[N12] BaSrN₆Cl₂ (Pm): G_Hill = 19.64 GPa, VRH Young's modulus = 50.26 GPa, maximum phonon frequency at Γ (simulation cell) = 2323 cm^-1, mixing enthalpy with respect to P21/m BaN₃Cl and P21/m SrN₃Cl = 5.740 meV per atom, Voigt-Reuss-Hill Poisson ratio ν_VRH = 0.279, polycrystalline P-wave velocity = 4.277 km/s
[MACE-MPA-0 (machine-learned potential)] Sc2IrPd (P4/mmm): G_Hill = 45.66 GPa, VRH Young's modulus = 122.7 GPa, elastic stiffness constant C11 = 188.9 GPa, elastic stiffness constant C12 = 98.96 GPa, elastic stiffness constant C13 = 113.6 GPa, elastic stiffness constant C33 = 149.9 GPa
[GGA-PBEsol] SrAgAs (P6₃/mmc): G_Hill = 35.33 GPa, VRH Young's modulus = 87.65 GPa, elastic stiffness constant C11 = 135.2 GPa, elastic stiffness constant C12 = 50.44 GPa, elastic stiffness constant C13 = 26.70 GPa, elastic stiffness constant C33 = 67.64 GPa
[PET-OMAD-S (machine-learned potential)] MgHg₂ZnS₄ (R3m): G_Hill = 18.17 GPa, VRH Young's modulus = 49.57 GPa, elastic stiffness constant C11 = 88.13 GPa, elastic stiffness constant C12 = 46.55 GPa, elastic stiffness constant C13 = 44.02 GPa, elastic stiffness constant C33 = 102.0 GPa
[vdW-DF-cx] Cd₄Se₃O (P4̄3m): G_Hill = 6.19 GPa, VRH Young's modulus = 17.99 GPa, maximum phonon frequency at Γ (simulation cell) = 382.1 cm^-1, mixing enthalpy with respect to F4̄3m CdSe and F4̄3m CdO = 59.39 meV per atom, Voigt-Reuss-Hill Poisson ratio ν_VRH = 0.453, polycrystalline P-wave velocity = 3.476 km/s
[PET-MAD-S 1.6 (machine-learned potential)] SiSnGe₂O₈ (Imm2): G_Hill = 134.9 GPa, VRH Young's modulus = 341.1 GPa, Voigt-Reuss-Hill Poisson ratio ν_VRH = 0.264, polycrystalline P-wave velocity = 8.344 km/s, aggregate shear-wave velocity VS = 4.726 km/s, Debye temperature from elastic constants = 735.6 K
[MACE-MPA-0 (machine-learned potential)] MgLaPt₂Al₂ (P3̄m1): G_Hill = 34.70 GPa, VRH Young's modulus = 91.65 GPa, elastic stiffness constant C11 = 162.6 GPa, elastic stiffness constant C12 = 84.47 GPa, elastic stiffness constant C13 = 47.16 GPa, elastic stiffness constant C33 = 111.7 GPa
[PET-MAD-S 1.6 (machine-learned potential)] ScZrSi₂Bi₂ (P4mm): G_Hill = 50.28 GPa, VRH Young's modulus = 124.7 GPa, elastic stiffness constant C11 = 132.0 GPa, elastic stiffness constant C12 = 63.03 GPa, elastic stiffness constant C13 = 55.28 GPa, elastic stiffness constant C33 = 112.1 GPa
[GGA-PBEsol] CdGa₄Sb₄S (R3m): G_Hill = 28.35 GPa, VRH Young's modulus = 72.05 GPa, elastic stiffness constant C11 = 95.97 GPa, elastic stiffness constant C12 = 33.09 GPa, elastic stiffness constant C13 = 27.49 GPa, elastic stiffness constant C33 = 103.1 GPa
[PET-OMAD-S (machine-learned potential)] SrPtCuZn (R3m): G_Hill = 26.63 GPa, VRH Young's modulus = 70.04 GPa, elastic stiffness constant C11 = 147.6 GPa, elastic stiffness constant C12 = 73.52 GPa, elastic stiffness constant C13 = 19.54 GPa, elastic stiffness constant C33 = 87.70 GPa
[GGA-PBEsol] HfZr₂PtS₈ (C2/m): G_Hill = 24.91 GPa, VRH Young's modulus = 62.35 GPa, Voigt-Reuss-Hill Poisson ratio ν_VRH = 0.252, polycrystalline P-wave velocity = 3.771 km/s, aggregate shear-wave velocity VS = 2.172 km/s
[PET-OMAD-S (machine-learned potential)] TaZr₃Mo₃Al (R3): G_Hill = 61.10 GPa, VRH Young's modulus = 161.2 GPa, elastic stiffness constant C11 = 226.5 GPa, elastic stiffness constant C12 = 108.2 GPa, elastic stiffness constant C13 = 111.5 GPa, elastic stiffness constant C33 = 221.4 GPa
[EAM (force field)] TiMo2 (Cmmm): G_Hill = 96.41 GPa, VRH Young's modulus = 249.3 GPa, Voigt-Reuss-Hill Poisson ratio ν_VRH = 0.293, polycrystalline P-wave velocity = 6.323 km/s, aggregate shear-wave velocity VS = 3.421 km/s, Debye temperature from elastic constants = 450.1 K
[PET-OMat-S (machine-learned potential)] Na₃La₂AcTe₆ (C2/m): G_Hill = 14.00 GPa, VRH Young's modulus = 35.33 GPa, maximum phonon frequency at Γ (simulation cell) = 144.7 cm^-1, mixing enthalpy with respect to R3̄m NaAcTe₂ and R3̄m NaLaTe₂ = 1.635 meV per atom, Voigt-Reuss-Hill Poisson ratio ν_VRH = 0.262, polycrystalline P-wave velocity = 2.900 km/s
[PET-OMat-S (machine-learned potential)] ZrHfRu (I4mm): G_Hill = 63.95 GPa, VRH Young's modulus = 166.8 GPa, elastic stiffness constant C11 = 273.8 GPa, elastic stiffness constant C12 = 78.89 GPa, elastic stiffness constant C13 = 90.49 GPa, elastic stiffness constant C33 = 214.4 GPa
[GGA-PBEsol] In₂Ga₄As₃Sb₃ (P3m1): G_Hill = 29.60 GPa, VRH Young's modulus = 75.21 GPa, elastic stiffness constant C11 = 98.86 GPa, elastic stiffness constant C12 = 35.78 GPa, elastic stiffness constant C13 = 28.40 GPa, elastic stiffness constant C33 = 108.4 GPa
[MACE-MPA-0 (machine-learned potential)] SrV₂O₆ (C2/m): G_Hill = 14.65 GPa, VRH Young's modulus = 40.38 GPa, Voigt-Reuss-Hill Poisson ratio ν_VRH = 0.378, polycrystalline P-wave velocity = 4.996 km/s, aggregate shear-wave velocity VS = 2.209 km/s, Debye temperature from elastic constants = 285.7 K
[SevenNet-0 (machine-learned potential)] La4Ga2Si3Ge3 (C2) (remark: doubtful: it relaxed to a cell whose proportions differ from the given one's by over 8%): G_Hill = 16.10 GPa, VRH Young's modulus = 44.80 GPa, maximum phonon frequency at Γ (simulation cell) = 305.6 cm^-1, mixing enthalpy with respect to Imm2 La₂GaSi₃ and Imm2 La₂GaGe₃ = 17.25 meV per atom, Voigt-Reuss-Hill Poisson ratio ν_VRH = 0.391, polycrystalline P-wave velocity = 3.886 km/s
[PET-OMAD-S+D3(BJ) (machine-learned potential)] Bi₈Te₉S₃ (Pm): G_Hill = 12.99 GPa, VRH Young's modulus = 34.07 GPa, maximum phonon frequency at Γ (simulation cell) = 231.3 cm^-1, mixing enthalpy with respect to Pnma Bi₂S₃ and Pnma Bi₂Te₃ = 37.65 meV per atom, Voigt-Reuss-Hill Poisson ratio ν_VRH = 0.311
[PET-OMat-S (machine-learned potential)] TiMoSi (P6̄2m): G_Hill = 83.38 GPa, VRH Young's modulus = 217.4 GPa, elastic stiffness constant C11 = 312.3 GPa, elastic stiffness constant C12 = 143.7 GPa, elastic stiffness constant C13 = 130.0 GPa, elastic stiffness constant C33 = 243.8 GPa
[GFN1-xTB (tight binding)] GeSi₉C₂ (Pmm2): G_Hill = 58.57 GPa, VRH Young's modulus = 150.3 GPa, Voigt-Reuss-Hill Poisson ratio ν_VRH = 0.283, Vickers hardness predicted by an empirical model = 8.844 GPa, polycrystalline P-wave velocity = 8.476 km/s
[LDA] KLiSe (P4/nmm): G_Hill = 18.72 GPa, VRH Young's modulus = 46.88 GPa, elastic stiffness constant C11 = 61.42 GPa, elastic stiffness constant C12 = 11.50 GPa, elastic stiffness constant C13 = 22.11 GPa
[SevenNet-l3i5 (machine-learned potential)] V₂WTi₂ (R3̄m): G_Hill = 26.72 GPa, VRH Young's modulus = 76.23 GPa, elastic stiffness constant C11 = 215.1 GPa, elastic stiffness constant C12 = 174.2 GPa, elastic stiffness constant C13 = 150.7 GPa, elastic stiffness constant C33 = 188.0 GPa
[MACE-MPA-0 (machine-learned potential)] HgMg₃SeTe₃ (Amm2): G_Hill = 13.48 GPa, VRH Young's modulus = 36.06 GPa, maximum phonon frequency at Γ (simulation cell) = 250.3 cm^-1, Voigt-Reuss-Hill Poisson ratio ν_VRH = 0.338, polycrystalline P-wave velocity = 3.453 km/s, aggregate shear-wave velocity VS = 1.710 km/s
[PET-OMat-S (machine-learned potential)] CaMg₂PdPt (Cmcm): G_Hill = 21.50 GPa, VRH Young's modulus = 58.11 GPa, maximum phonon frequency at Γ (simulation cell) = 324.5 cm^-1, mixing enthalpy with respect to I4/mmm CaMg₂Pt₂ and I4/mmm CaMg₂Pd₂ = 0.720 meV per atom, Voigt-Reuss-Hill Poisson ratio ν_VRH = 0.351, polycrystalline P-wave velocity = 3.912 km/s
[PET-MAD-S 1.6 (machine-learned potential)] Cd₃Al₂GaSb₃Te₃ (Cm): G_Hill = 20.33 GPa, VRH Young's modulus = 52.70 GPa, maximum phonon frequency at Γ (simulation cell) = 294.5 cm^-1, mixing enthalpy with respect to R3m CdAlSbTe and R3m CdGaSbTe = 1.603 meV per atom, Voigt-Reuss-Hill Poisson ratio ν_VRH = 0.296, polycrystalline P-wave velocity = 3.666 km/s
[PET-OMat-S (machine-learned potential)] NaLi₂As (Fm3̄m): G_Hill = 24.05 GPa, VRH Young's modulus = 58.19 GPa, elastic stiffness constant C11 = 58.71 GPa, elastic stiffness constant C12 = 20.78 GPa, elastic stiffness constant C44 = 28.18 GPa, Voigt-Reuss-Hill Poisson ratio ν_VRH = 0.210
[PET-MAD-S 1.6 (machine-learned potential)] TaNb₄W (C2/m): G_Hill = 29.46 GPa, VRH Young's modulus = 81.88 GPa, maximum phonon frequency at Γ (simulation cell) = 199.1 cm^-1, mixing enthalpy with respect to C2/m Ta₅W and C2/m Nb₅W = 3.053 meV per atom, Voigt-Reuss-Hill Poisson ratio ν_VRH = 0.390, polycrystalline P-wave velocity = 3.778 km/s
[GGA-PBEsol] Te (R-3): G_Hill = 17.13 GPa, VRH Young's modulus = 42.25 GPa, relative energy vs. the P3121 polymorph = 32.13 meV per atom, Voigt-Reuss-Hill Poisson ratio ν_VRH = 0.233, polycrystalline P-wave velocity = 2.765 km/s, aggregate shear-wave velocity VS = 1.631 km/s; vs measured: Te (P3221): transverse speed of sound = 1.41 km/s (polycrystal, 98% dense, ultrasonic pulse-echo); Te (hexagonal, P3121): Poisson's ratio = 0.33, longitudinal speed of sound = 2610 m/s (293 K); Te (trigonal, P3121): shear modulus = 16 GPa, Young's modulus = 43 GPa
[GGA-PBEsol] HgZn₃STe₃ (R3m): G_Hill = 20.06 GPa, VRH Young's modulus = 53.16 GPa, elastic stiffness constant C11 = 77.69 GPa, elastic stiffness constant C12 = 35.39 GPa, elastic stiffness constant C13 = 33.30 GPa, elastic stiffness constant C33 = 97.55 GPa
[PET-OMat-S (machine-learned potential)] Ta₂BeNb₃ (R3̄m): G_Hill = 42.89 GPa, VRH Young's modulus = 118.3 GPa, elastic stiffness constant C11 = 218.7 GPa, elastic stiffness constant C12 = 137.2 GPa, elastic stiffness constant C13 = 133.3 GPa, elastic stiffness constant C33 = 220.2 GPa
[GGA-PBEsol] In₂SSe₂ (Imm2): G_Hill = 13.38 GPa, VRH Young's modulus = 33.89 GPa, Voigt-Reuss-Hill Poisson ratio ν_VRH = 0.266, polycrystalline P-wave velocity = 2.881 km/s, aggregate shear-wave velocity VS = 1.626 km/s